First-principles data

Ta2LiNaO6 (R32)
functional: MACE-MPA-0 (machine-learned potential)
compression modulus: 140 GPa

ZrHfN2 (P4/mmm), at the lattice parameters of HfTiN2
functional: MACE-MPA-0 (machine-learned potential)
compression modulus: 441 GPa

Mo3Ta2CN4 (P3m1)
functional: PET-OMat-S (machine-learned potential)
compression modulus: 342 GPa

cubic BP
functional: PBE+D3(BJ)
compression modulus: 170 GPa
measured: bulk modulus 173 GPa (zinc blende, elastic measurements)

AlBNP (P3m1)
functional: PET-MAD-S 1.6+D3(BJ) (machine-learned potential)
compression modulus: 164 GPa

Li (Im-3m)
functional: PW91
compression modulus: 13 GPa
measured: bulk modulus 11.1 GPa (polycrystal, 295 K, ultrasonic pulse-echo)

Fe (Fm-3m)
functional: LDA
remark: doubtful
compression modulus: 345 GPa
measured: Fe (α, Im-3m): bulk modulus 170 GPa

ZnCdS2 (P-4m2)
functional: LDA
compression modulus: 77 GPa

Ga3As2Bi (I-4m2), at the lattice parameters of Ga3As2Sb
functional: PBE
compression modulus: 59 GPa

WC-type TaC (P-6m2), P = 3 GPa
functional: SevenNet-0 (machine-learned potential)
compression modulus: 293 GPa
measured: TaC (rock salt, Fm-3m) at ambient pressure: bulk modulus 283 GPa (single crystal, from measured single-crystal elastic constants)

SnGe (P63mc)
functional: PBEsol
compression modulus: 53 GPa

PtCo3GeSi3 (Pm)
functional: MACE-MPA-0 (machine-learned potential)
compression modulus: 179 GPa